Computed values

crystal	symmetry	theory	atomic volume [Å³/atom]	experiment
rubidium thulium tin bromide RbTmSnBr6	P312, no. 149	r²SCAN+rVV10	37.6	-
strontium palladium neptunium oxide SrPdNpO6	P-31c, no. 163	r2SCAN	14.9	-
C8H9N3O	P-1	r²SCAN+rVV10	9.0	volume 9.58 Å³/atom (200 K, diffraction)
ScCo3 intermetallic	P63/mmc, no. 194	r2SCAN	13.3	-
La3Rh2PtIn3	P-62m	r2SCAN	23.5	-
chromium palladium phosphide CrPd5P	P4/mmm, no. 123	r2SCAN	14.9	-
potassium sodium samarium chloride K2NaSmCl6	P21/c, no. 14	r²SCAN+rVV10	28.0	-
Sc12Ni5Zn intermetallic	Immm, no. 71	r2SCAN	19.2	-
yttrium scandium arsenide Y2ScAs3	P-3m1, no. 164	r2SCAN	23.3	-
La3Fe2	C2/m	r2SCAN	28.0	-
LaNiBi2 intermetallic	P4/nmm, no. 129	r²SCAN+rVV10	25.9	-
ScHf2Ni3 intermetallic	P4/mmm, no. 123	r2SCAN	15.9	-
sodium nickel palladium oxide Na4NiPd3O8	C2/m, no. 12	r²SCAN+U	11.2	-
C10H12N2O3	P21, no. 4	r²SCAN+rVV10	9.6	-
Mg2Rh2Ge	P4/mbm	r2SCAN	16.5	-
Tm2NiSn6 intermetallic	Cmmm, no. 65	r2SCAN	23.6	-